Calculations on the (001) surface of wolframite-type MgMoO4 (space group P2/c) (4.9 Å film) with DFT (LDA) (remark: doubtful: it includes the strain energy of another functional's geometry) yield a γ_surf of 1.13 J/m^2.
Calculations on a S_Ge⁰ center (site 7 of 7) in Ge7S2SeTe4 (space group Cm, monoclinic) (42-atom cell) with DFT-PBEsol yield a mean radial shift ⟨Δr⟩ of the defect's first neighbours (negative if inward) of 0.031 Å and a maximum host-atom displacement of 0.273 Å.
Calculations on BaSrPdAg3Ga4 (space group I212121, orthorhombic) with r2SCAN+SOC (remark: doubtful: it includes the strain energy of another functional's geometry) yield a formation enthalpy of -0.40 eV/atom.
With HSE03, we obtain for the (100) surface of In2Ga3AsSb4 (space group Imm2) (8.7 Å film) an electron affinity of 3.78 eV.
Calculations on TiNbO4 (space group Cm, monoclinic) with r2SCAN+rVV10 (remark: doubtful: the average over energy may be far from the value at the Fermi level itself, and can even change the other way) yield a DOS within ~0.4 eV of E_F of 0.477 states/eV per atom.
Calculations on the (001) surface of ScSe2 (space group C2/m) (10.4 Å film) with DFT (LDA) yield an electron affinity of 4.59 eV.
With DFT-PBEsol, we obtain for the (10-10) surface of CoO (space group P63mc) (4.7 Å film) (remark: not the ground state) a total magnetic moment per atom of 1.05 μB per atom.
Calculations on a Ga_Pd⁰ center in BaPdGa6 (space group P4/mmm, tetragonal) (32-atom cell, from the pure elements) with DFT (r2SCAN) yield an E_form of 1.23 eV.
With WC, we obtain for an Au_Mg center in cubic magnesium dioxide (1 in 16) a total spin moment m_s of the cell of 1 μB and a maximum local spin moment of 0.433 μB.
Calculations on a V_Co⁰ center in Co2PtNi2Al3 (space group Cmmm, orthorhombic) (32-atom cell) with mBEEF yield a DOS within ~0.4 eV of E_F of 0.517 states/eV per atom, a spin polarization P close to the Fermi level of -25.73 %, a total spin moment m_s of the cell of 9.563 μB and a maximum local spin moment of 1.328 μB.
With DFT (r2SCAN), we obtain for a V_Si⁰ center (4-fold site) in HfTiNi2Si2 (space group R3m, rhombohedral) (24-atom cell) a mean radial shift ⟨Δr⟩ of the defect's first neighbours (negative if inward) of 0.070 Å and a maximum host-atom displacement of 0.101 Å.
Calculations on the (10-10) surface of Mg4Pd2Ag3 (space group P-3m1, trigonal) (15.6 Å film) with DFT (r2SCAN) yield a computed bandgap energy of 0.00 eV.
Calculations on an As_Se center (next to 3 Be and 1 Zn) in Be2HgZnSe4 (space group Cm, monoclinic) (4.17% As) with hybrid DFT (HSE06) yield a computed largest spacing between adjacent energy levels near the Fermi level of 1.928 eV and a computed highest occupied to lowest unoccupied eigenvalue gap of 0.000 eV.
Calculations on a V_N⁰ center (site 4 of 8) in In6GaAlN8 (space group Cm, monoclinic) (32-atom cell) with hybrid DFT (HSE06) yield a computed largest spacing between adjacent energy levels near the Fermi level of 1.831 eV and a computed highest occupied to lowest unoccupied eigenvalue gap of 0.000 eV.
With BEEF-vdW, we obtain for the (010) surface of FeF2 (iron difluoride) (space group Pbcn, orthorhombic) (11.5 Å film) (remark: not the ground state) an electron affinity of 5.30 eV.
Calculations on a La_Y center in scheelite-type yttrium vanadate (1 in 4) with r2SCAN+D3(BJ)-ATM yield a computed largest spacing between adjacent energy levels near the Fermi level of 3.191 eV and a computed highest occupied to lowest unoccupied eigenvalue gap of 3.191 eV. As measured, undoped YVO4 (zircon, I41/amd) has a band gap of 3.8 eV (single crystal, optical absorption and reflectance).